First-principles data

orthorhombic Bi2Se3 [Pnma], (001) surface, 5.7 Å film; HSE06@PBE; E_vac − E_VBM 5.57 eV
PbO, sheet; LAK; E_vac − E_VBM 4.79 eV
(100) Sn2Zn2GeO8 surface [C2/m], 5.2 Å film; PBEsol; E_vac − E_VBM 7.18 eV
(11-20) Pb2SSe surface [R-3m], 4.3 Å film; PBE; E_vac − E_VBM 4.82 eV
(110) sodium chloride surface, 12.1 Å film; PBE+D3(BJ); E_vac − E_VBM 6.29 eV; vs expt.: NaCl (Fm-3m): ionisation energy 9 eV
GeO [P4/nmm], sheet, 3 layers; HSE06@PBE; E_vac − E_VBM 5.33 eV
In4O3Te3 [Cm], (010) surface, 6.3 Å film; LDA; E_vac − E_VBM 5.55 eV
tungsten disulfide, Se(S) in a sheet, 1 in 24; vdW-DF-cx (remark: doubtful); E_vac − E_VBM 5.74 eV
orthorhombic germanium selenide, 2D sheet, 2 layers; PBE0@PBE; E_vac − E_VBM 5.06 eV; vs expt.: GeSe (orthorhombic layered, Pnma): ionisation energy 5.48 eV (XPS)
Li2CaSiO4 [I-42m], (100) surface, 12.6 Å film; revPBE; E_vac − E_VBM 6.73 eV
Ge2SSe [P2_1/m], 2D sheet, 1 layer; LDA; E_vac − E_VBM 4.95 eV; vs expt.: Ge2SSe (alloy, Pnma): ionisation energy 5.6 eV (XPS)
(100) Zn3S2Se surface [Imm2], 3.8 Å film; LDA; E_vac − E_VBM 6.10 eV